DFT results

When rhombohedral graphite (carbon) (starting from R3̄m structure 1) is calculated with rev-vdW-DF2, the cell volume per atom is 8.7 Å³/atom. In experiments on C (R-3m), the volume is 8.74 Å³/atom (diffraction).
We ran DFT (LDA) on PdNiGeSi (space group Pm) and found that its cell volume per atom is 13.5 Å³/atom.
When cubic perovskite SrNbO₃ is calculated with DFT-PBEsol, the cell volume per atom is 12.9 Å³/atom. In the lab, SrNbO3 (Pnma) shows a volume of 13.07 Å³/atom (diffraction).
When TaNb₅N₆ (space group Pmm2) ((100)-plane biaxial strain: -1%) is calculated with PET-OMat-S (machine-learned potential), the cell volume per atom is 10.9 Å³/atom.